Computed values

rhombohedral TiNiO$_3$ (R32, rhombohedral), -4.5% biaxial strain in the (0001) plane by SevenNet-l3i5 (machine-learned potential) (remark: not the ground state) => atomic volume 10 Å³/atom; vs expt.: unstrained TiNiO3 (R-3): volume 10.11 Å³/atom (diffraction)
tetragonal ZnRuY$_2$C (P4/mmm, tetragonal), +2% biaxial strain in the (100) plane by hybrid DFT (HSE06) => atomic volume 20 Å³/atom
MgScAl6 (P4/mmm) by PET-OMAD-S (machine-learned potential) => atomic volume 17 Å³/atom
tetragonal Zn$_4$MgSTe$_4$ (I$\bar{4}$m2, tetragonal), +4.5% uniaxial strain along [110] by DFT (PBEsol) => atomic volume 27 Å³/atom
monoclinic GaAlSc$_2$N$_4$ (Pm, monoclinic), at 5 GPa by DFT (PBEsol) => atomic volume 12 Å³/atom
rhombohedral Bi$_2$AsS (R$\bar{3}$m, rhombohedral) by N12 => atomic volume 25 Å³/atom
Ir6InAl (P4/mmm) by MACE-MPA-0 (machine-learned potential) => atomic volume 15 Å³/atom
tetragonal CuFe$_2$ScZr$_2$ (I4mm, tetragonal), +1.2% biaxial strain in the (110) plane by DFT (r2SCAN) => atomic volume 16 Å³/atom
orthorhombic Be$_2$Si$_2$P$_3$As (Fmm2, orthorhombic), P1 order with 67% unlike pairs by PET-OMat-S+D3(BJ) (machine-learned potential) => atomic volume 17 Å³/atom
tetragonal Al$_4$Ru$_5$Nb (P4/mmm, tetragonal), at 5 GPa by DFT (r2SCAN) => atomic volume 14 Å³/atom
triclinic Ni$_5$CrNa$_6$O$_{12}$ (P$\bar{1}$, triclinic) by PBE+U => atomic volume 10 Å³/atom
orthorhombic SnNiMn (Cmcm, orthorhombic) by hybrid DFT (HSE06) => atomic volume 16 Å³/atom
MgCd4S4Te (R3m) by hybrid DFT (HSE06) => atomic volume 27 Å³/atom
Mg4Au3Al (R-3m) by DFT (r2SCAN) => atomic volume 18 Å³/atom
tetragonal PdFeP (P4/nmm, tetragonal) by r2SCAN-L => atomic volume 13 Å³/atom
rhombohedral In$_5$N$_2$As$_2$Sb (R3m, rhombohedral) by PET-MAD-S 1.6 (machine-learned potential) => atomic volume 24 Å³/atom
cubic CdCuMn$_2$ (F$\bar{4}$3m, cubic) by DFT (r2SCAN) => atomic volume 15 Å³/atom
rhombohedral BiSb$_3$S$_3$ (R$\bar{3}$m, rhombohedral), +2% biaxial strain in the (0001) plane by r2SCAN+D3(BJ) => atomic volume 27 Å³/atom
tetragonal AlNi$_{12}$P$_3$ (P4/mmm, tetragonal) by MACE-MPA-0 (machine-learned potential) => atomic volume 11 Å³/atom
cubic Mg$_3$Tm (Pm$\bar{3}$m, cubic) by rMS-RPBEl (remark: doubtful: the run may have ended in a false, metastable or unconverged electronic or spin state) => atomic volume 27 Å³/atom
alpha-BeO, -1.2% uniaxial strain along [1-100] by PET-OMat-S (machine-learned potential) => atomic volume 7 Å³/atom; vs expt.: unstrained BeO (P63mc): volume 6.90 Å³/atom (diffraction)
monoclinic Ti$_4$Si$_3$Ge (P2/m, monoclinic) by DFT (r2SCAN) => atomic volume 15 Å³/atom
cubic Cs$_6$TeSO$_8$F$_2$ (F$\bar{4}$3m, cubic), -1.5% biaxial strain in the (111) plane by hybrid DFT (HSE06) => atomic volume 25 Å³/atom
Fe3Co3Pd2 (P4mm) by DFT (PBEsol) => atomic volume 12 Å³/atom
trigonal Al$_2$LuYO$_6$ (P$\bar{3}$m1, trigonal) by DFT (PBEsol) => atomic volume 11 Å³/atom
monoclinic MgGeIn$_2$Ga$_2$O$_8$ (Cm, monoclinic) by DFT (r2SCAN) => atomic volume 12 Å³/atom
YGa3 (I4/mmm) by DFT (PBEsol) => atomic volume 19 Å³/atom
tetragonal NiMoNb$_2$ (P4/mmm, tetragonal) by SCAN+rVV10 => atomic volume 15 Å³/atom
LaBi (P4/mmm), at 4.5 GPa by DFT (PBEsol) => atomic volume 29 Å³/atom
orthorhombic Pd$_4$Pt$_2$Cu$_2$Fe (Imm2, orthorhombic) by PET-OMat-S (machine-learned potential) => atomic volume 14 Å³/atom
orthorhombic Sn$_2$Cu$_3$Co$_3$ (Pmmm, orthorhombic), +2% uniaxial strain along [010] by DFT (PBEsol) => atomic volume 13 Å³/atom
monoclinic Be$_2$Br$_3$I (Cm, monoclinic) by MACE-MPA-0+D3(BJ) (machine-learned potential) => atomic volume 29 Å³/atom